Y5In3 (space group P63/mcm)
functional: DFT-r2SCAN
ρ_calc: 5.57 g/cm³
energy above the convex hull of competing phases: 19 meV atom⁻¹
cohesive energy of the solid: 4.02 eV atom⁻¹
N(EF): 1.17 per eV per atom

hexagonal BiPO4 (space group P3121), (10-10)-oriented surface
functional: r²SCAN+rVV10
surface energy per unit area: 0.66 J/m^2

BiIn2O5 (space group C2/c), (001) surface
functional: DFT-r2SCAN
surface energy per unit area: 0.72 J/m^2

SiSe (space group Pnma), (011)-oriented surface
functional: r²SCAN+D4
surface energy per unit area: 0.17 J/m^2

Cs4MgCl6 (space group R-3c)
functional: r²SCAN+rVV10
ρ_calc: 3.38 g/cm³
energy above the convex hull of competing phases: 21 meV atom⁻¹
cohesive energy of the solid: 3.49 eV atom⁻¹

pyrite-type CdO2
functional: r²SCANh
ΔEf: -0.66 eV atom⁻¹

Ba3Sr3As2N2 (space group P63/mmc)
functional: r²SCAN+rVV10
shear modulus G: 33 GPa
Young modulus: 79 GPa

Ta2Se3 (space group P21/m)
functional: DFT-r2SCAN
square root of the Fermi-surface average of v_F²: 2.92 10⁵ m/s
Drude plasma frequency for E ∥ a: 1.61 eV
intraband plasma frequency for b-axis polarisation: 2.77 eV
plasma frequency along the c axis: 1.41 eV

MgBi2 (space group C2/m)
functional: r²SCAN+rVV10
ρ_calc: 8.55 g/cm³
energy above the convex hull of competing phases: 125 meV atom⁻¹
cohesive energy of the solid: 2.35 eV atom⁻¹
N(EF): 0.40 per eV per atom

pyrochlore Lu2Sn2O7
functional: DFT-HSE06
computed direct gap Eg^dir: 4.42 eV

Gd2MoO6 (space group C2/c)
functional: Meep, on r²SCAN+U with the gap of HSE06
WGP ER (λ = 193 nm): 24.7 dB
wire-grid transmittance T at λ = 193 nm: 32 %

InGeSe (space group R-3m)
functional: vdW-DF-cx
computed band gap: 0.00 eV

K2S3 (space group Cmc21)
functional: DFT-r2SCAN
ΔEf: -0.96 eV atom⁻¹
experiment: formation enthalpy = -467 kJ/mol (at 298 K, from a table of recommended values)

NaCl-type SrO
functional: r²SCAN+rVV10
ρ_calc: 5.07 g/cm³
energy above the convex hull of competing phases: -847 meV atom⁻¹
cohesive energy of the solid: 5.44 eV atom⁻¹
experiment: density = 5.1 g/cm³ (rock-salt), cohesive energy = 1002 kJ/mol (atomization energy of the solid, per formula unit)

K2PbIn2O6 (space group C2/m)
functional: DFT-r2SCAN
ρ_calc: 5.74 g/cm³
energy above the convex hull of competing phases: -11 meV atom⁻¹
cohesive energy of the solid: 4.00 eV atom⁻¹

Cu2ZnSiTe2Se2 (space group C2)
functional: DFT-HSE06
computed band gap: 1.46 eV